Computed values

At the DFT-LDA level, C18H10F2N2O4 in P-1 (at 2 GPa) shows a density of states within about 0.4 eV of the Fermi level of 0.073 states/eV per atom.

According to DFT (PBEsol), Na4Y2ScInSe8 in #12 has an energy of formation of -1.4 eV per atom.

At the HSE06 hybrid DFT level, Hf2Zr2RuRh3 in #1 (remark: doubtful: it includes the strain energy of another functional's geometry) shows an energy of formation of -1.0 eV per atom.

According to r2SCAN meta-GGA, ZrCdAl2 in P4/mmm (on the lattice of ZrGaAl2) has an elastic Debye temperature of 484.5 K.

At the HSE06 hybrid DFT level, NbCo4Ge3 in #139 (remark: doubtful: it relaxed to a cell whose proportions differ from the given one's by over 8%) shows a density of states within about 0.2 eV of the Fermi level of 0.196 states/eV per atom, a spin polarisation near the Fermi level of 71.37 %, an elastic constant C11 of 210.1 GPa, an elastic constant C12 of 128.3 GPa, an elastic constant C13 of 131.1 GPa and an elastic constant C33 of 264.3 GPa.

According to SCAN, HfFeRhIn in #216 has a calculated band gap of 0.0 eV.

At the SCAN+rVV10 level, K2MgZrSe3S in #1 shows a mean electron mass of 0.57 electron masses.

According to r2SCAN meta-GGA, KBi2NbSe6 in #12 (remark: doubtful: it includes the strain energy of another functional's geometry) has an energy of formation of -0.6 eV per atom.

At the r2SCAN meta-GGA level, Pt3Mn4 in #146 (at 20 GPa) (remark: not the ground state; doubtful) shows a volume of 14 Å³ per atom.

At the DFT (PBEsol) level, Co2CuAl4 in #12 shows a volume of 13 Å³ per atom.

At the PET-OMAD-S (machine-learned potential) level, Ba2PtCu in #11 (remark: without LO-TO splitting) shows a top optical phonon of 149 cm⁻¹.

At the HSE06 hybrid DFT level, Zr6AlSnC2 in #225 (remark: doubtful: it includes the strain energy of another functional's geometry) shows an energy of formation of -0.6 eV per atom.

According to HSE06 hybrid DFT, Ge2Bi2Te5 in #8 (+1.6% biaxial strain in the (100) plane, other dimensions held) has a calculated band gap of 0.4 eV.

According to MS-B86bl, WTa3S7Te in #6 has a density of states within about 0.4 eV of the Fermi level of 0.530 states/eV per atom.

At the PET-OMAD-S (machine-learned potential) level, Pt2Mo-type VNi2 (+3.6% biaxial strain in the (001) plane) shows a volume of 12 Å³ per atom. When unstrained VNi2 (Immm) is measured, the volume is 11.57 Å³/atom (diffraction).

At the HSE06 hybrid DFT level, Be2CuScTe4 in I-42m (on the lattice of Be2CuGaTe4) shows a mean distance to the nearest neighbour of 2.483 Å and a mean distance from the Sc site to its 4 nearest neighbours of 2.728 Å.

At the MACE-MPA-0+D3(BJ) (machine-learned potential) level, Li2In2SiS6 in #9 shows an energy of formation of -1.0 eV per atom.

According to r2SCAN meta-GGA, Mn4Cu3Al in Immm (at 12 GPa) has a lattice constant a of 3.925 Å, a lattice constant b of 3.976 Å, a lattice constant c of 11.01 Å, a density of 8.452 g/cm³, a mean distance to the nearest neighbour of 2.318 Å and a shortest distance from Mn to its first shell of neighbours of 2.265 Å.

At the PET-OMAD-S+D3(BJ) (machine-learned potential) level, In2Al4As3P3 in #156 shows an energy of formation of -0.3 eV per atom.

At the HSE06 hybrid DFT level, Ba2LaIrO6 in C2/m (-1% biaxial strain in the (001) plane) shows a net moment of 0.2 μB per atom.

According to DFT (PBEsol), Sr3CaCd4O8 in #6 has a hole mass (harmonic mean over directions) of 1.375 m_e.

According to MS-B86bl, Ga4N2PAs in #8 (remark: doubtful: it includes the strain energy of another functional's geometry) has an energy of formation of -0.1 eV per atom.

At the r2SCAN meta-GGA level, MoClI3 in P63mc (on the lattice of HfClI3) shows a net moment of 0.4 μB per atom.

According to PBEsol+DMFT, Cu2MoCl6 in #148 (-0.75% biaxial strain in the (0001) plane) has a calculated band gap of 0.0 eV.